1. S3SnTl4 (Cc, no. 9): HSE calculated band gap Eg 1.4 eV
2. LuAlO3 (R3c): r²SCAN net magnetic moment μ 0.0 μB per atom
3. FFeO (Pca2_1, no. 29), transition: Néel: r2SCAN linear response, Monte Carlo Néel temperature from linear-response theory 722 K; vs experiment: FFeO (P42/mnm): Néel temperature = 315 K
4. Li2GdPb6 (F-43m): r²SCAN net magnetic moment μ 0.0 μB per atom
5. B4EuNi2Ru2 (P-4, no. 81): GGA-PBE net magnetic moment μ 0.7 μB per atom
6. Cs2PbBr2Cl4 (I4/mmm): r2SCAN+rVV10 theoretical density 4.39 g/cm^3, energy relative to the most stable decomposition products 8 meV per atom, cohesive energy 2.99 eV/atom
7. PdSSe (Pca2_1, no. 29): HSE calculated direct gap Eg^dir 1.50 eV; vs experiment: PdSSe (alloy, Pbca): band gap = 0.65 eV
8. AsFeNY (Cmcm, no. 63): r²SCAN theoretical density 6.09 g/cm^3, energy relative to the most stable decomposition products 119 meV per atom, cohesive energy 5.02 eV/atom, electronic DOS g(EF) 0.16 per eV per atom
9. Hf3Zr3N8 (R3): HSE calculated direct gap Eg^dir 1.73 eV
10. EuGe2 (P-3m1, no. 164): GGA-PBE theoretical density 6.86 g/cm^3, energy relative to the most stable decomposition products 13 meV per atom, cohesive energy 3.69 eV/atom, electronic DOS g(EF) 0.30 per eV per atom; vs experiment: density = 6.67 g/cm³ (hexagonal, EuGe2 type, pycnometry)
11. Se4Ti5 (I4/m, no. 87): r²SCAN V/N 18 Å³/atom
12. Pt2Si2Sr (P4/nmm, no. 129): GGA-PBE V/N 19 Å³/atom
13. TiBr2 (P-3m1): r2SCANh V/N 28 Å³/atom
14. B2GdRh3 (P6/mmm, no. 191): GGA-PBE theoretical density 10.10 g/cm^3, energy relative to the most stable decomposition products -3 meV per atom, cohesive energy 6.26 eV/atom, electronic DOS g(EF) 0.49 per eV per atom
15. (C12H8Cl)Cl (P-1): r2SCAN+D4 calculated band gap Eg 3.4 eV
16. AgPdTe2 (P-3m1): r2SCAN+rVV10 V/N 23 Å³/atom